Simulation summary

| formula | symmetry | measured | theory | remark | computed VBM–CBM gap [eV] |
|---|---|---|---|---|---|
| lutetium oxide fluoride | P2$_1$/m | - | HSE06 | - | 6.3 |
| potassium tetrachloromanganate(II) | I4/mmm | - | r²SCAN+U | - | 4.6 |
| CuMnF4 | Pmc21 | - | r²SCAN+rVV10 | - | 0.5 |
| Mg3W2Cl12 | P-31m | - | r²SCAN+rVV10 | - | 2.2 |
| cubic Pb2ScTaO6 | Fm-3m | - | HSE06 | - | 3.6 |
| InTeF$_7$ | P-1 | - | r²SCAN+rVV10 | - | 4.9 |
| Co$_2$MnIn | Fm-3m | - | r2SCAN | - | 0.0 |
| MgMn$_2$MoO$_6$ | R3 | - | r2SCAN | - | 0.8 |
| ZnInGaSe$_4$ | I-4 | - | HSEsol | - | 2.2 |
| Cs2SnO2Se | Cmcm | - | HSE06 | - | 3.2 |
| CsRbAu$_2$O$_2$ | Fmm2 | - | HSE06 | - | 2.6 |
| Au$_8$In$_4$Al$_7$ | Pm | - | r2SCAN | - | 0.0 |
| antiperovskite Mg3AsN | Pm-3m | - | HSE06 | - | 2.3 |
| tellurium(IV) oxide | P3$_1$21 | TeO2 (P41212): optical gap 3.5 eV | HSE06 | - | 3.7 |
| mercury(II) bromide | Pa-3 | HgBr2 (Cmc21): band gap 3.5 eV (end member of Hg(BrxI1-x)2) | r²SCAN+rVV10 | - | 2.5 |
| KMnAs | P4/nmm | - | HSE06 | - | 1.9 |
| chalcopyrite InGaP2 | I-42d | InGaP2 (alloy, F-43m): band gap 1.9 eV (295 K) | evGW0 | - | 2.1 |
| Fe$_3$Cr$_5$S$_{12}$ | P3 | - | r2SCAN | - | 0.3 |
| RbMnBr$_2$Cl$_2$ | R-3 | - | PBE | - | 1.1 |
| Ba$_2$CuSi$_2$O$_7$ | P-42$_1$m | - | r2SCAN | - | 1.6 |
| CsCoO$_2$ | Fd-3m | - | r²SCAN+rVV10 | - | 0.4 |
| AgSc$_2$SbTe$_2$ | P3m1 | - | PBE | - | 0.0 |
| Rb$_2$Pb(TeO$_3$)$_2$ | R-3m | - | GW (G0W0@HSE06) | - | 4.8 |
| Nd$_2$MgSnO$_6$ | P2$_1$/c | - | GW (G0W0@r²SCAN) | 4f levels left out | 6.5 |